Calculations on the ullmannite-type BiIrSe(100) surface with r2SCAN yield a CO adsorption energy using the regularized-restored SCAN (r²SCAN) functional of -2.33 eV, a NH3 adsorption energy using the regularized-restored SCAN (r²SCAN) functional of -1.31 eV and a r²SCAN relative adsorption energy ΔΔE_ads(CO − NH3) of -1.02 eV. With r²SCAN+rVV10, we obtain for Bi2HgO4 (C2/m, no. 12) a calculated band gap of 1.9 eV. Calculations on BiMgSbO6 (P42nm) with r2SCAN yield a shear modulus μ of 86 GPa and a Young's modulus of elasticity of 220 GPa. Calculations on the dolomite-type B2MgO6Sn(10-14) surface with r2SCAN yield an ionization potential of 7.1 eV. Calculations on Ba2GaPd (P2_1/m, no. 11) with r2SCAN yield a heat of formation of -0.5 eV atom⁻¹. Calculations on AlAs2Cs4Li3Te2 (Pccm, no. 49) with r²SCAN+rVV10 yield a calculated band gap of 1.9 eV. Calculations on CsHf4NO7 (Cm, no. 8) with r2SCAN yield a heat of formation of -3.3 eV atom⁻¹. With r²SCAN+rVV10, we obtain for Be4CdHf10Si8Ta2Te4 (C2/m, no. 12) a volume per atom of 18 Å³ per atom. With r2SCAN, we obtain for Gd2Mg2NO11Si3Y (I-4, no. 82) (remark: the magnetic order is undecided) a maximum local magnetic moment of 6.88 Bohr magnetons. Calculations on C12GeSi11 (P31m, no. 157) with HSE06 yield a calculated energy gap including spin-orbit interaction of 3.06 eV. With a Pourbaix diagram (r²SCAN, with tabulated energies of ions and oxides), we obtain for BaO6Pt2Sr (P2_1/m, no. 11) (pH: 7) a thermodynamic driving force for aqueous decomposition at pH 7 and a potential of 1.23 V of 0.24 eV atom⁻¹, a fraction of non-O, non-H atoms dissolved or released as gas at pH 7 and 1.23 V of 50 % and a volume of O-bearing solid corrosion products normalized to the volume of material consumed (pH 7, 1.23 V) of 0.4. With r2SCAN, we obtain for Ge2Ir4O3 (P-1, no. 2) (remark: the magnetic order is undecided) a maximum local magnetic moment of 0.17 Bohr magnetons, a saturation magnetisation μ_0M_s of 0.00 T, an abs(P(E_F)) of 0.00 % and an energy by which FM order is favored over the best competing order of -3 meV per magnetic atom. Calculations on skutterudite Ir2S3Sn3 with an optimally tuned hybrid (PBE-based, with a spin-orbit correction) yield a min. direct gap minus E_g (optimally tuned hybrid DFT) of 0.00 eV. Calculations on rutile-type O2Zr (P4_2/mnm, no. 136) with derived from HSE06, and from the study of self-trapping (r²SCAN, with the carrier's self-interaction removed), with any spin-orbit correction yield a calculated band gap (including any spin-orbit correction) minus the self-trapped hole level depth of 3.69 eV. With r2SCAN, we obtain for the Ga2O7Si2(100) surface (C2/c, no. 15) an ionization potential of 8.6 eV. With r2SCAN, we obtain for AlLaMgN4Si (P3_1, no. 144) a volumetric mass density of 4.60 g/cm3, an energy above the lowest-energy combination of other phases of 70 meV per atom and an atomization energy per atom of 5.54 eV atom⁻¹. Calculations on Ge30MoNaTe32 (R3m, no. 160) with r²SCAN+rVV10 yield a heat of formation of -0.1 eV atom⁻¹. Calculations on Mn2P (Pnma) with r2SCAN yield a compression modulus of 187 GPa. With r2SCAN, we obtain for HfTi3 (P6_3/mmc, no. 194) a shear modulus μ of 53 GPa and a Young's modulus of elasticity of 138 GPa. With r²SCAN+rVV10, we obtain for the spinel HgIn2S4(311) surface a specific surface energy of 0.6 J/m^2. Calculations on the CsCl-type OSr(100) surface with r2SCAN (remark: perhaps lowered by a distortion) yield a specific surface energy of 0.6 J/m^2. Calculations on Cs2NiO4 (Pnma, no. 62) with r2SCAN yield a shear modulus μ of 12 GPa and a Young's modulus of elasticity of 32 GPa. Calculations on the Ag2AlGaO4(10-10) surface (P-3m1, no. 164) (slab: large) with the study of adsorption in HSE06+D4 (starting from r²SCAN's structures) yield a CO adsorption energy (HSE06+D4) of -0.49 eV. Calculations on rock-salt HfN with r²SCAN+rVV10 yield a total magnetic moment per atom of 0.0 μ_B/atom. Calculations on the Au2Cd4Hg2Pd3(010) surface (Cmmm, no. 65) with RPBE (remark: relaxed again to a b axis 6% longer than its try's) yield an O adsorption energy (RPBE) of 2.68 eV. With r2SCAN, we obtain for Sb4Si3O12 (I-43d) a calculated band gap of 4.6 eV. Calculations on Cs10Ge4Te3 (P-42m, no. 111) with r²SCAN+rVV10 yield a volume per atom of 47 Å³ per atom. With r2SCAN, we obtain for N20Ti19 (I4/m, no. 87) a shear modulus μ of 196 GPa and a Young's modulus of elasticity of 478 GPa. Calculations on the AsBCaO5(001) surface (C2/c, no. 15) with r2SCAN (remark: may be polar) yield a specific surface energy of 1.6 J/m^2. Calculations on Al4CN3Ti8 (P-3m1, no. 164) with r2SCAN yield a volume per atom of 13 Å³ per atom. In the lab, Na2O3Ti (phase not stated) shows a formation enthalpy of -1576.1 kJ/mol (298 K). Calculations on Na2O3Ti (Cmc2_1, no. 36) with PBEsol yield a heat of formation of -2.4 eV atom⁻¹. With r2SCAN, we obtain for AsAuNa2 (Cmcm, no. 63) (elements: metals) a lowest formation energy of an A_B + B_A antisite defect pair of 1.49 eV.